## Ag2ZnSiO4 in Pc
DD-r²SCANH with spin-orbit coupling results
calculated E_gap: 3.2 eV

## Rb2AgScBr6 in Fm-3m
HSE06 results
calculated E_gap: 4.1 eV

## GeSiTe3 in P2_1/c
r²SCAN+rVV10 results
calculated E_gap: 0.6 eV

## α-NaVO3 in C2/c
HSE06 results
calculated E_gap: 4.8 eV
experiment: band gap 3.1 eV (powder, 295 K, diffuse reflectance)